Simulation summary

Calculations on CaCu6Ga2 [P4/mmm, no. 123] with PET-OMAD-S (machine-learned potential) yield an incompressibility of 91 GPa.
With vdW-DF-cx, we obtain for KCdCO3H [P-6m2, no. 187] an average volume per atom of 13.2 Å³/atom.
Calculations on GaAl4P5 [I-4m2] with SCAN yield a reciprocal of the direction-averaged inverse hole effective mass of 0.338 m_e.
With r2SCAN+rVV10, we obtain for Be2Zn5S7 [R3m, no. 160] (under biaxial strain of +3% in the (0001) plane, other dimensions fixed) a m_e* of 0.25 m_e.
Calculations on Co4Pt5 [I4/mmm, no. 139] with GGA-PBEsol yield a theoretical VBM–CBM gap of 0.00 eV.
With r²SCAN, we obtain for Ba2MgAs2 [Ibam, no. 72] a formation energy per atom of -1.28 eV atom⁻¹.
With r2SCAN+D3(BJ), we obtain for Bi2Sb4SeTe8 [Cm, no. 8] (+2.4% equibiaxial strain in (001)) an average volume per atom of 33.6 Å³/atom.
Calculations on MgO [Pm-3m] (at 4 GPa) with HSE yield an average volume per atom of 8.8 Å³/atom. Experimentally, MgO (Fm-3m) at ambient pressure has a volume of 9.34 Å³/atom (300 K, diffraction).
Calculations on chalcopyrite MgSiAs2 (applied [100]–[001] shear of +2.25%) with PBEsol+D3(BJ) yield an optical transition energy (median) of 3.969 eV, a strain energy per atom of 1.481 meV/atom and a tangential stress of 0.936 GPa.
With HSE, we obtain for Mg3Hg2STe4 [R3m, no. 160] (+3% uniaxial strain parallel to [1-100]) a theoretical lowest direct bandgap of 1.034 eV, a strain energy per atom of 3.800 meV/atom and an axial stress under uniaxial loading (tensile positive) of 1.283 GPa.
With GGA-PBEsol, we obtain for VFeAs2 [Pmc21, no. 26] a net magnetic moment μ of 0.28 μB/atom.
Calculations on high quartz (SiO2) (under uniaxial strain of +1.6% in the [0001] direction, other dimensions fixed) with r²SCAN yield a mean nearest-neighbour distance of 1.615 Å, a shortest bond length from O to its first coordination sphere of 1.615 Å and a longest O bond length in the first coordination shell of 1.615 Å.